- MoAg (Cmmm, orthorhombic), +1% uniaxial strain along [001]: PET-OMAD-S (machine-learned potential) V/N 15.8 Å³/atom
- CoNiO2 (R-3m, rhombohedral), -3.6% biaxial strain in the (0001) plane, other dimensions held: SevenNet-l3i5 (machine-learned potential) (remark: doubtful: it relaxed to a cell whose proportions differ from the given one's by over 8%) elastic strain energy 30.21 meV/atom, direction-averaged in-plane stress σ_ip (positive for tension) -14.24 GPa
- MgScS2I (I-4m2): DFT-PBE V/N 27.6 Å³/atom
- Mo2NbN3 (P-6, hexagonal): LDA+SOC DOS within ~0.2 eV of E_F 0.800 states/eV per atom
- ordered SnS1.25Se0.75 (Cm, monoclinic), Cm order with 50% unlike pairs: r2SCAN+D3(BJ) (remark: doubtful: it includes the strain energy of another functional's geometry) energy relative to the Cm ordering with 33% unlike pairs -4.953 meV/atom
- Ni2CoSn (Fm-3m): DFT-PBEsol total magnetic moment per atom 0.38 Bohr magnetons per atom
- CuInSe2 (P3m1, trigonal), +2% biaxial strain in the (0001) plane, other dimensions held: DFT-PBEsol (remark: without LO-TO splitting) highest phonon wavenumber at q = 0 (without LO–TO splitting) 217 cm^-1 [observed: unstrained CuInSe2 (I-42d): highest zone-centre phonon = 212 cm⁻¹ (unpolarised far-infrared reflectivity)]
- alpha-PbO: DFT-r2SCAN m_e* 0.33 mₑ
- HgMnSeTe (R-3m, rhombohedral): rSCAN DOS within ~0.2 eV of E_F 0.314 states/eV per atom, spin polarization near E_F 37.87 %, largest local spin magnetic moment μ_spin 3.343 Bohr magnetons
- LiNiP (Pnma, orthorhombic): PET-OMat-S (machine-learned potential) V/N 12.4 Å³/atom
- CdTi2GeO6 (R3): DFT-PBE V/N 12.6 Å³/atom
- AgNa7O4 (R-3m, rhombohedral): DFT-r2SCAN calculated smallest valence-to-conduction band gap at the same k-point 1.455 eV
- Ni3Ag (Cmmm, orthorhombic): DFT-PBEsol calculated band gap 0.00 eV
- Pt2Ni2GeSi3 (Pm, monoclinic), -2.4% biaxial strain in the (010) plane, other dimensions held: PET-OMat-S (machine-learned potential) elastic strain energy 18.28 meV/atom, direction-averaged in-plane stress σ_ip (positive for tension) -9.140 GPa
- Zn5SSe3Te (Imm2), +1.6% biaxial strain in the (001) plane, other dimensions held: DFT-PBE (remark: doubtful) static dielectric constant ε_0 11.7
- NaLiTaVO6 (R3, rhombohedral): DFT (LDA) calculated smallest valence-to-conduction band gap at the same k-point 2.229 eV
- GaAl3S6 (R3), +0.8% biaxial strain in the (0001) plane: DFT-PBE (remark: without LO-TO splitting) highest phonon wavenumber at q = 0 (without LO–TO splitting) 377 cm^-1
- Li2CoF5 (C2/c, monoclinic): PBE+U unit-cell parameter a 10.09 angstrom, lattice constant b 5.129 angstrom, c-axis lattice parameter 7.154 angstrom, lattice angle β of the conventional cell 112.5 deg
- La2RuAlO6 (Fm-3m): DFT-PBEsol ρ_calc 7.340 g/cc, average distance from each atom to its closest neighbor 2.042 angstrom, unit-cell parameter a 7.687 angstrom, mean Ru-site bond distance (CN = 6) 1.986 angstrom
- FeB (Pnma), +2.4% uniaxial strain along [010]: DFT-PBEsol V/N 7.8 Å³/atom [observed: unstrained FeB (Pnma): volume = 8.23 Å³/atom (300 K, diffraction)]
- Y2InGaO6 (P-6m2, hexagonal), at 6 GPa: DFT-PBE volumetric strain -3.640 %
- MnCo (Pm-3m), +3% biaxial strain in the (111) plane: MEAM (force field) elastic strain energy 19.76 meV/atom, direction-averaged in-plane stress σ_ip (positive for tension) 8.909 GPa
- In2PSb (P3m1): DFT-HSE06 calculated band gap 0.00 eV
- Bi2ScAlO6 (P4/mmm, tetragonal): SevenNet-l3i5 (machine-learned potential) heat of formation -2.00 eV/atom